Computed values

## Si7Ge3Sn4 (Imm2), uniaxial strain ε = +1.5% along [010]
PET-OMat-S (machine-learned potential) results
atomic volume: 25.4 Å³/atom

## Ti2PtPdSi2 (Pmn21), -2.4% uniaxial strain along [001]
DFT (r2SCAN) results
atomic volume: 14.6 Å³/atom

## Ag2PdSn (F-43m)
MACE-MPA-0 (machine-learned potential) results
atomic volume: 18.3 Å³/atom

## LiGa (Fd-3m)
WC results
atomic volume: 14.9 Å³/atom
observed: volume 14.67 Å³/atom (diffraction)

## Ir2Pd2GeSi (P3m1)
MACE-MPA-0 (machine-learned potential) results
atomic volume: 15.2 Å³/atom

## CuAu-ordered GaAlN2
PBE+D3(BJ) results
atomic volume: 11.2 Å³/atom

## VMoO5 (vanadyl molybdate) (Amm2)
DFT (PBEsol) results
atomic volume: 12.2 Å³/atom
observed: VMoO5 (P4/n): volume 13.30 Å³/atom (diffraction)

## MoVS2Te2 (P-6m2)
PBE+D3(BJ) results
atomic volume: 20.0 Å³/atom

## ZrCr3N4 (Cmmm)
PET-OMat-S (machine-learned potential) results
atomic volume: 9.8 Å³/atom

## VSnS4 (P3m1), no spin
PBE+D3(BJ) results
atomic volume: 19.6 Å³/atom

## ZrSi5N8 (I-4)
rev-vdW-DF2 results
atomic volume: 10.7 Å³/atom

## LiNbO2 (P63/mmc)
SevenNet-l3i5 (machine-learned potential) results
atomic volume: 9.9 Å³/atom
observed: volume 9.66 Å³/atom (diffraction)

## Ga3AlN4 (Pm), uniaxial strain ε = -1.2% along [010]
PET-OMAD-S+D3(BJ) (machine-learned potential) results
atomic volume: 10.9 Å³/atom

## CdZn5S5Te (P3m1)
MACE-MPA-0 (machine-learned potential) results
atomic volume: 22.3 Å³/atom

## Ge2HfTiO6 (Amm2)
PW91 results
atomic volume: 13.5 Å³/atom

## hexagonal nickel(II) selenide, -2% equibiaxial strain in (0001)
DFT (PBE) results
atomic volume: 15.2 Å³/atom
observed: unstrained NiSe (P63/mmc): volume 15.55 Å³/atom (diffraction)

## Sc5Al2N7 (R-3m), +1.5% biaxial strain in the (0001) plane
PET-OMat-S (machine-learned potential) results
atomic volume: 10.9 Å³/atom

## Co2NiAl (Fm-3m), at 6 GPa
DFT (PBEsol) results
atomic volume: 10.6 Å³/atom

## TiTa2NbSi8 (Pmm2)
DFT (r2SCAN) results
atomic volume: 14.7 Å³/atom

## Fe2GeSi (P-6m2), +1% equibiaxial strain in (0001)
DFT (PBEsol) results
atomic volume: 13.3 Å³/atom

## TiMoGe2 (P-6m2), +2.4% equibiaxial strain in (0001)
DFT (PBE) results
atomic volume: 16.5 Å³/atom

## Mg3ZnO4 (Pm-3m)
SCAN results
atomic volume: 9.3 Å³/atom

## W2CoPt (Pmm2)
EAM (force field) results
atomic volume: 15.4 Å³/atom

## TiVO4 (Pmn21)
DFT (PBEsol) results
atomic volume: 10.0 Å³/atom